Computed values

compound, symmetry, experiment, theory, result
Heusler Co2TiAl, Fm-3m, "formation enthalpy -220 kJ/mol, or -0.57 eV/atom (powder, 298 K, high-temperature direct synthesis calorimetry)", DFT-r2SCAN, heat of formation -0.60 eV per atom
Sr3Ga4O9, P-1, -, a fit to the RPA's screening (on r²SCAN's bands), inverse screening length 1.35 Å⁻¹